Calculated properties

Ag2Ni3Sn2 (C2/m, no. 12), (001)-oriented surface, 14.9 Å thin film
functional: DFT-PBE
density of states within about 0.2 eV of the Fermi level: 0.658 states/eV per atom

Ba2ZrSnO6 (Fm-3m), neutral Sn vacancy, 40-atom cell, from the pure elements
functional: DFT-PBEsol
formation energy: 11.41 eV

GeSi2N4 (P21/m, no. 11), (010)-oriented surface, 7.4 Å thin film
functional: PBE+D3(BJ)
ionization energy: 5.71 eV

CoNi3Si8 (Pmmm, no. 47), neutral Co-on-Si antisite (next to 4 Ni), 24-site supercell
functional: DFT-PBE
mean outward shift of the defect site's first shell of neighbours: 0.159 Å
largest shift of a host atom: 0.252 Å

SrPbZrTiO6 (Pmm2, no. 25)
functional: DFT (r2SCAN)
remark: doubtful: the cell and its end members may not have kept one structure
energy of mixing from Pb2ZrTiO6 and Sr2ZrTiO6 in the P4mm structure: 3.189 meV/atom

barium zirconium oxide (I4/mcm, no. 140), As incorporated on the O sublattice (site 1 of 2), 1 in every 18 substituted
functional: DFT-PBE
calculated gap between filled and empty levels: 0.000 eV

TiVCo6N2 (Fm-3m)
functional: DFT (LDA)
remark: doubtful: it includes the strain energy of another functional's geometry
formation energy: -0.33 eV per atom

Sr2HfTiO6 (I4/m, no. 87), F incorporated on the O sublattice (6-fold site), 1 in every 18 substituted
functional: DFT-PBE
substitution energy: 0.20 eV

sodium lanthanum oxide (R-3m, no. 166)
functional: PBE+D3(BJ)
volume: 16.0 Å³ per atom

PtAu (P4/mmm, no. 123)
functional: DFT (r2SCAN)
energy of mixing from Pt and Au in the Fm-3m structure: 79.52 meV/atom

zinc germanium dinitride (R3m, no. 160)
functional: DFT (r2SCAN)
volume: 11.5 Å³ per atom
observed: ZnGeN2 (Pna21): volume 11.40 Å³/atom (diffraction)

Ta2MoCo (Fm-3m), (110) surface, 8.9 Å film
functional: DFT-PBE
surface energy: 2.50 J/m²

tetragonal FeTe (P4/nmm)
functional: SevenNet-0 (machine-learned potential)
remark: doubtful: it includes the strain energy of another functional's geometry
formation energy: -0.11 eV per atom

SnSi3Ge4 (P-43m, no. 215), Al incorporated on the Sn sublattice, 1 in every 4 substituted
functional: r²SCAN+rVV10
remark: doubtful
substitution energy: -0.04 eV

FeB-type MnB (Pnma)
functional: SevenNet-0 (machine-learned potential)
volume: 8.3 Å³ per atom
observed: volume 8.59 Å³/atom (300 K, diffraction)

Si5C4Ge (Cm, no. 8), neutral Si vacancy (site 5 of 5), 30-atom supercell, referenced to the pure elements
functional: DFT (LDA)
remark: doubtful: it includes the strain energy of another functional's geometry
formation energy: 0.51 eV

LuScAu2Sn2 (P-4m2)
functional: DFT-PBE
highest zone-centre vibration of the computed cell: 209.5 cm⁻¹
energy of mixing from ScAuSn and LuAuSn in the F-43m structure: 3.177 meV/atom

SnSi3O8 (C2/m, no. 12), N incorporated on the O sublattice (next to 3 Si), 6.25% N substitution
functional: DFT-PBE
lattice constant a: 8.702 Å
lattice constant b: 5.726 Å
lattice constant c: 4.404 Å
mean distance from the doped site to its 3 nearest neighbours: 1.910 Å
change in volume per atom: 0.793 %

Si3H, nanosheet, outermost H replaced by Br
functional: DFT-PBEsol
mean distance to the nearest neighbour: 2.292 Å
height between the outermost atoms: 11.50 Å
distance from a replaced site to the nearest atom of the rest of the film: 2.234 Å

WSTe (R3m, no. 160), nanosheet, 3 layers thick
functional: PBE+D3(BJ)
remark: doubtful
work function: 2.98 eV

Hf2Ti2VN5 (Imm2, no. 44)
functional: DFT-PBEsol
volume: 10.1 Å³ per atom

Th3FePt2Pb3 (P-6, no. 174)
functional: rev-vdW-DF2
density of states within about 0.4 eV of the Fermi level: 0.694 states/eV per atom

Sc3Al2N5 (R-3m, no. 166), neutral N vacancy (site 3 of 3), 40-atom supercell, referenced to the pure elements
functional: DFT-PBEsol
formation energy: 3.44 eV

Ag2Bi2TeSCl4 (Amm2, no. 38)
functional: revPBE+D3(BJ)
electron effective mass: 0.34 electron masses

cubic boron monoarsenide, (110)-oriented surface, 5.1 Å thin film
functional: LAK
work function: 5.71 eV

zinc tin diarsenide (P3m1, no. 156)
functional: DFT-PBE
volume: 26.3 Å³ per atom
observed: ZnSnAs2 (I-42d): volume 25.04 Å³/atom (diffraction)

wolfram, (111)-oriented surface, 3.6 Å thin film
functional: DFT-PBEsol
mean distance to the nearest neighbour: 2.487 Å
distance between the film's outermost nuclei: 2.320 Å
shortest distance between two atoms: 2.320 Å

beta-Si3N4 (P63/m), (0001) surface, 4.4 Å film
functional: DFT-PBEsol
electron affinity: 4.66 eV
observed: Si3N4 (amorphous): electron affinity 2.1 eV

In2PSb (P3m1, no. 156), Te incorporated on the Sb sublattice, +0.5% biaxial strain in the (0001) plane, 1/9 doping
functional: DFT (r2SCAN)
remark: doubtful: it includes the strain energy of another functional's geometry
substitution energy: 0.02 eV

Cs2BiSbO4 (C2)
functional: rSCAN
remark: doubtful: it includes the strain energy of another functional's geometry
formation energy: -1.56 eV per atom

MgZnSn2O6 (R3, no. 146), Cu incorporated on the Zn sublattice, 1 in every 4 substituted
functional: DFT (r2SCAN)
substitution energy: 2.53 eV

NbWC2 (P-6m2, no. 187), neutral W-on-Nb antisite, 32-atom supercell, referenced to the pure elements
functional: SevenNet-0 (machine-learned potential)
formation energy: 0.47 eV